DFT results

When a Ge5 Si1(100) slab (No. 44) (H-terminated 4.0 Å slab) is calculated with PET-OMAD-S (machine-learned potential), the γ (relative to bulk and molecular H₂) is 0.280 J/m².

When YInSc8Ga2N12 (C2/m) is calculated with r2SCAN, the effective mass of electrons is 0.31 m₀.

We ran HSE06 on Cd4 Se3 Te1 (No. 156) and found that its calculated max. energy gap near E_F is 0.968 eV and its calculated HOMO-LUMO gap is 0.968 eV.

When a sheet of I1 Mo1 P1 (No. 186) (thickness 1 layer) is calculated with PBE+D3(BJ), the ΔE_f is 0.1 eV per atom.

We ran PBE+D3(BJ) on Mo2 S3 Te1 (No. 8) and found that its ΔE_f is -0.8 eV per atom.

We ran HSE06@PBE on the (10-10) surface of wurtzite ZnTe (P63mc) (7.4 Å film) and found that its calculated energy gap is 2.6 eV. When ZnTe (P63mc) is measured, the band gap is 2.3 eV (nanostructure, micro-photoluminescence of single nanowires at room temperature).

When platinum dibismuthide (PtBi₂) (No. 157) is calculated with WC, the electronic density of states near the Fermi level (within about 0.4 eV) is 0.427 states/eV per atom.

When a (010) film of Al1 In3 N6 Sc2 (ca. 10 Å thick, in the ordered crystal's own setting, outermost N sites occupied by Sb) is calculated with rSCAN, the workfunction is 4.9 eV.

When Ge3 Si2 Sn1 (No. 119) is calculated with r2SCAN, the lattice constant a is 4.048 Å, the lattice constant c is 17.25 Å, the density is 4.614 g/cm3, the mean distance to the closest neighbouring atom is 2.454 Å and the minimum pair distance r_min (H atoms omitted) is 2.424 Å.

We ran revTPSS on Al2 As1 Sb1 (No. 160) (remark: doubtful: it includes the strain energy of another functional's geometry) and found that its ΔE_f is -0.2 eV per atom.

We ran r2SCAN on a La1 Ni1 Si1(110) slab (No. 109) (5.8 Å thick) and found that its workfunction is 3.2 eV.

We ran PBEsol on Al substituting for Fe in FeCo2Ni (P4/mmm) (12.5% Al) and found that its lattice constant a is 3.472 Å, its lattice constant c is 3.514 Å, its mean dopant–neighbour distance over the 12 closest atoms is 2.490 Å and its ΔV/V (per-atom volumes) is 0.227 %.

We ran PBE on the neutral V_Al defect in Al1 Bi1 Fe2 O6 (No. 146) (40-atom simulation cell) and found that its total spin moment per cell is 3.012 μB and its largest local spin magnetic moment μ_spin is 3.591 μB.

We ran PBE on an Al1 As2 B1(112̄0) slab (No. 160) (9.3 Å thick) and found that its mean distance to the closest neighbouring atom is 2.167 Å, its film thickness measured between the outermost atomic centers is 8.374 Å and its minimum distance between any two atoms is 2.061 Å.

We ran PBE on O substituting for N in TaNbN2 (P-6) (1 in 18) and found that its electronic density of states near the Fermi level (within about 0.4 eV) is 0.164 states/eV per atom.

When a sheet of S1 Sb2 Se1 Te1 (No. 160) (2 ML) is calculated with LAK, the calculated energy gap is 0.7 eV.

When the neutral V_N defect (next to 2 In and 4 Y) in In2 N4 Sc1 Y1 (No. 123) (32-atom supercell, elemental reference states) is calculated with PBE (remark: doubtful: it includes the strain energy of another functional's geometry), the E_form is 2.0 eV.

When a Hg1 Mg1 S4 Zn2(112̄0) slab (No. 156) (9.8 Å thick) is calculated with PET-OMat-S (machine-learned potential), the γ_surf is 0.3 J/m².

When the neutral V_Si defect (site 2 of 3) in Ge1 Si4 Sn3 (No. 8) (32-atom supercell, elemental reference states) is calculated with PBE, the E_form is 1.4 eV.

When the neutral V_O defect (site 4 of 4) in O8 Si3 Sn1 (No. 5) (24-atom simulation cell) is calculated with PBEsol, the greatest distance moved by any host atom is 0.458 Å.

We ran PET-MAD-S 1.6+D3(BJ) (machine-learned potential) on a Cl1 F1 H1 Na1(112̄0) slab (No. 160) (4.1 Å thick) and found that its γ_surf is 0.2 J/m².

When TiCoPd3Si10 (Cm) is calculated with r2SCAN (remark: doubtful: the average over energy may be far from the value at the Fermi level itself, and can even change the other way), the electronic density of states near the Fermi level (within about 0.4 eV) is 0.393 states/eV per atom.

We ran AM05 on CaF2-type cobalt disilicide and found that its electronic density of states near the Fermi level (within about 0.4 eV) is 0.346 states/eV per atom.

When a Br1 Cl2 Na3(112̄0) slab (No. 187) (4.0 Å thick) is calculated with MACE-MPA-0 (machine-learned potential), the γ_surf is 0.2 J/m².

We ran r2SCAN on the (110) surface of zinc-blende AlAs (F-43m) (10.0 Å film) and found that its mean distance to the closest neighbouring atom is 2.439 Å, its film thickness measured between the outermost atomic centers is 8.452 Å and its minimum distance between any two atoms is 2.417 Å.

We ran PBE on C substituting for N (next to 3 In and 3 Sc) in Sc2In2GaN5 (R3m) (1 in 20) (remark: doubtful: it includes the strain energy of another functional's geometry) and found that its energy of substitution is 3.3 eV.

When a (110) film of TiZn (about 9 Å thick, with Pd for the outermost Zn) is calculated with PBEsol, the workfunction is 4.2 eV.

When Cu substituting for Ni in CsNiCl3 (P63/mmc) (25% Cu) is calculated with AM05, the total spin moment per cell is 7 μB and the largest local spin magnetic moment μ_spin is 1.429 μB.

When the (100) surface of Ti4CS (I-4m2) (6.7 Å film) is calculated with PBEsol (remark: doubtful: it includes the strain energy of another functional's geometry), the γ_surf is 1.3 J/m².

We ran PBE on an Al1 Fe1 La2 O6(112̄0) slab (No. 148) (11.1 Å thick) (remark: not the ground state) and found that its calculated energy gap is 0.4 eV.

We ran SevenNet-l3i5 (machine-learned potential) on a sheet of Mo1 S3 Te1 W1 and found that its ΔE_f is -0.7 eV per atom.

When Cl4 Ge1 Pb1 (No. 31) is calculated with PBE, the effective mass of electrons is 0.72 m₀.